First-principles data

Compound, Symmetry, Theory, Volume [Å³ per atom], measured
CrC6O6, "Pnma, #62", r²SCAN0, 15.6, volume = 15.90 Å³/atom (diffraction)
VCl3, "R-3, #148", r²SCAN-L, 23.3, volume = 22.62 Å³/atom (diffraction)